{"formula": "Bi3In5", "sg": "I4/mcm", "case": "+0.75% uniaxial strain along [110]", "xc": "SevenNet-0 (machine-learned potential)", "mean atomic volume [Å3/atom]": 29.9}
{"formula": "delafossite CuScO2", "sg": "R-3m", "experimental value": "volume 12.75 Å³/atom (diffraction)", "xc": "SevenNet-0 (machine-learned potential)", "mean atomic volume [Å3/atom]": 13.0}